GGA-PBE run on aurous chloride (AuCl), nanosheet finished: electron band mass = 2.61 mₑ
PET-OMat-S (machine-learned potential) run on tetragonal Mn₂CuAuIn₈ (P422), uniaxial [110] strain of -2% finished: average volume per atom = 21 A^3/atom
GGA-PBEsol run on tetragonal CdTi₄P₄S (I4/mmm) finished: average volume per atom = 18 A^3/atom
r²SCAN run on orthorhombic ordered Sn₀.₂₅Si₀.₇₅C (Amm2), uniaxial [100] strain of +1.6% finished: average volume per atom = 12 A^3/atom
HSE run on beta-indium(II) selenide finished: calculated E_g = 1.2 eV; vs lab value: band gap = 1.34 eV (12 K, photoluminescence)
rSCAN run on hexagonal LaLi₂ (P6/mmm) finished: E_form = 0.1 eV/atom
GGA-PBE run on trigonal ErAl₂Ge₂ (P3̄m1) finished: net magnetic moment μ = 0.5 μB per atom
RPBE run on rhombohedral ordered In₀.₅Ga₀.₅Sb (R3̄m) finished: DOS near E_F (about ±0.2 eV) = 0.595 states/eV per atom, mean Fermi velocity ⟨v_F⟩ = 8.737 10⁵ m/s
GGA-PBEsol run on rhombohedral FePSe₃ (R3̄), (0001) biaxial strain, ε = -1% (remark: doubtful) finished: DOS near E_F (about ±0.2 eV) = 0.540 states/eV per atom
PBE+D3(BJ) run on monoclinic LiAg₇O₄ (C2/m), (100) biaxial strain, ε = -1.5% finished: calculated E_g = 0.5 eV
r²SCAN run on tetragonal PtPdMn₂ (P4mm) (remark: not the ground state) finished: calculated E_g = 0.0 eV
PET-OMat-S (machine-learned potential) run on monoclinic NiRu₃Al₃ (Cm) finished: VRH shear modulus G = 89.92 GPa, E_Hill = 233.5 GPa
GGA-PBE run on FeCl2, sheet finished: DOS near E_F (about ±0.2 eV) = 0.822 states/eV per atom, spin polarisation in the vicinity of the Fermi level = -100 %, average in-plane Young's modulus Y_2D = 35.21 N/m, largest on-site spin moment = 3.442 μ_B
MACE-MPA-0 (machine-learned potential) run on ferroelectric orthorhombic zirconium(IV) oxide finished: average volume per atom = 12 A^3/atom; vs lab value: volume = 11.28 Å³/atom (diffraction)
PET-OMat-S (machine-learned potential) run on orthorhombic Mn₅FeSn₂ (Amm2) finished: E_form = 0.1 eV/atom
GGA-PBEsol run on trigonal Ga₂AlN₃ (P3m1), external pressure of 12 GPa finished: electron band mass = 0.25 mₑ